Simulation summary

Within HSE06, CuAuLi$_8$ intermetallic (I4$_1$/a, no. 88) (+0.5% biaxial strain in the (001) plane) is found to have an electronic density of states near the Fermi level (within about 0.4 eV) of 0.323 states/eV per atom. Within BEEF-vdW, the vanadium cobalt nickel silicide V$_3$CoNi$_3$Si$_5$ (R3m, no. 160) is found to have an electronic density of states near the Fermi level (within about 0.4 eV) of 0.523 states/eV per atom, a spin polarization near the Fermi level of 0.38 % and a largest single-site spin moment (m$_{max}$) of 0.625 Bohr magnetons. Mg3Pb4S7 (R-3m) (at 1.5 GPa) was studied in PBEsol, where its electronic density of states near the Fermi level (within about 0.4 eV) equals 0.050 states/eV per atom. the copper vanadium oxide CuVO$_3$ (Im$\bar{3}$, no. 204) (-0.8% biaxial strain in the (111) plane) was studied in LDA, where its electronic density of states near the Fermi level (within about 0.4 eV) equals 0.535 states/eV per atom. Pd$_4$Mn$_2$SiGe (Amm2, no. 38) (spins alternating (100) planes) was studied in r2SCAN, where its electronic density of states near the Fermi level (within about 0.4 eV) equals 0.325 states/eV per atom and its largest single-site spin moment (m$_{max}$) equals 4.094 Bohr magnetons. V8CrMo3 (C2/m) (+1.5% biaxial strain in the (100) plane, other dimensions held) was studied in r2SCAN, where its electronic density of states near the Fermi level (within about 0.4 eV) equals 1.188 states/eV per atom, its elastic strain energy equals 9.314 meV/atom and its mean in-plane stress (negative in compression) equals 6.852 GPa. Ti$_2$Al$_3$Co$_3$ intermetallic (R$\bar{3}$m, no. 166) was studied in AM05 (remark: doubtful: the average over energy may be far from the value at the Fermi level itself, and can even change the other way), where its electronic density of states near the Fermi level (within about 0.4 eV) equals 0.760 states/eV per atom. Within PBEsol, Fe$_5$Co$_6$In intermetallic (Immm, no. 71) is found to have an electronic density of states near the Fermi level (within about 0.4 eV) of 0.826 states/eV per atom, a spin polarization near the Fermi level of -58.38 % and a largest single-site spin moment (m$_{max}$) of 2.803 Bohr magnetons. SnY$_4$PTe$_2$ (Imma, no. 74) was studied in HSE06, where its electronic density of states near the Fermi level (within about 0.4 eV) equals 0.230 states/eV per atom. Within r2SCAN, Ti$_6$W$_5$Rh intermetallic (Immm, no. 71) is found to have an electronic density of states near the Fermi level (within about 0.4 eV) of 1.172 states/eV per atom. the calcium ruthenium oxide Ca$_2$RuO$_4$ (Cmce, no. 64) (at 8 GPa) was studied in BLYP, where its electronic density of states near the Fermi level (within about 0.4 eV) equals 0.374 states/eV per atom, its spin polarization near the Fermi level equals -11.26 % and its largest single-site spin moment (m$_{max}$) equals 0.722 Bohr magnetons. Experiment gives Ca2RuO4 (Pbca) an ordered moment of 1.3 μB (for Ru, by neutron diffraction, on a powder). Within HSE06, the magnesium cadmium tin selenide Mg$_3$CdSn$_2$Se$_6$ (P4mm, no. 99) is found to have an electronic density of states near the Fermi level (within about 0.4 eV) of 0.039 states/eV per atom. Within r2SCAN, Si8C2SnGe5 (Fmm2) is found to have an electronic density of states near the Fermi level (within about 0.4 eV) of 0.097 states/eV per atom. Within vdW-DF2, Ni$_2$SnSeS$_2$ (C2/m, no. 12) is found to have an electronic density of states near the Fermi level (within about 0.4 eV) of 0.524 states/eV per atom. Within WC, the strontium titanium iron oxide Sr$_3$TiFe$_2$O$_9$ (P4/mmm, no. 123) is found to have an electronic density of states near the Fermi level (within about 0.4 eV) of 0.207 states/eV per atom, a spin polarization near the Fermi level of -27.15 % and a largest single-site spin moment (m$_{max}$) of 2.756 Bohr magnetons. Pd$_4$ZrHf$_2$Ge$_2$Si$_2$ (Immm, no. 71) was studied in PBEsol, where its electronic density of states near the Fermi level (within about 0.4 eV) equals 0.333 states/eV per atom.